Calculated properties

| Formula | Space group | Functional | Remark | Cell volume per atom [Å3/atom] | experiment |
|---|---|---|---|---|---|
| Mn2CrSe3 | Immm, #71 | PET-OMat-S (machine-learned potential) | - | 19.4 | - |
| Bi2Li9Sb | Immm, #71 | PBEsol | - | 17.9 | - |
| Fe2NiAl3 | P-3m1 | PET-OMat-S (machine-learned potential) | - | 11.8 | - |
| IrCoPt6Si8 | Cm, #8 | PET-OMat-S (machine-learned potential) | - | 14.8 | - |
| SrB6 | Pm-3m | SevenNet-0+D3(BJ) (machine-learned potential) | - | 10.3 | - |
| Hf3SeS5 | P31m, #157 | PBE+D3(BJ) | - | 22.2 | - |
| ordered Zr0.5Ti0.5Si | Pmc2_1, #26 | PET-OMat-S (machine-learned potential) | - | 16.5 | - |
| VMn2PO7 | Cm, #8 | PET-OMat-S (machine-learned potential) | - | 12.6 | - |
| Ti4N4SO | Cm, #8 | PBE | - | 17.2 | - |
| SnMg2S3 | Immm, #71 | SevenNet-l3i5 (machine-learned potential) | - | 20.2 | - |
| gallium antimonide | - | WC | - | 29.2 | - |
| Zr2Au | I4/mmm | PET-MAD-S 1.6 (machine-learned potential) | doubtful: it relaxed to a cell whose proportions differ from the given one's by over 8% | 21.1 | volume = 20.52 Å³/atom (diffraction) |
| Ge2SnN4 | R3m | rVV10 | - | 11.8 | - |
| ordered SnS1.75Se0.25 | Cm, #8 | MACE-MPA-0+D3(BJ) (machine-learned potential) | - | 22.6 | - |
| BiSb3 | R3m, #160 | PBEsol | - | 31.1 | - |
| NbBiTe4 | Pmn2_1, #31 | PET-OMAD-S (machine-learned potential) | - | 30.3 | - |